Calculated properties

crystal; space group; case; method; result; experiment
BaMgAsH; P4/nmm; -; DFT-PBEsol; Debye temperature from elastic constants 284.6 K; -
MgTiIrAl(110); F-43m; 8.8 Å thin film; DFT-PBEsol; WF 4.02 eV; -
AuCoF6; P-1; -; rVV10; cell volume per atom 13.7 Å³/atom; -
Cu2ZnSiSe2Te2; Fmm2; -; PET-OMAD-S (machine-learned potential); "shear modulus (VRH average) 25.12 GPa; isotropic Young's modulus in the Voigt–Reuss–Hill (VRH) scheme 66.44 GPa; VRH Poisson's ratio 0.322; longitudinal sound speed in the polycrystalline material 4.127 km s⁻¹; isotropic aggregate VS 2.113 km s⁻¹; Debye temperature from elastic constants 246.5 K"; -
Ta5CN4; P-6m2; P substituting for N (site 2 of 2), 1 in 16; rev-vdW-DF2; mean density of states in a window of roughly ±0.4 eV centred on EF 0.312 states/eV per atom; -
CsBrF6; R-3m; -; PET-MAD-S 1.6 (machine-learned potential); cell volume per atom 18.5 Å³/atom; CsBrF6 (R-3): volume 17.48 Å³/atom (diffraction)
Ni3Si4; C2/m; (001) surface, 4.5 Å film; MS-PBEl; WF 4.48 eV; -
BaNbRhO6; P312; -; HISS; maximum local spin moment 1.214 Bohr magnetons; -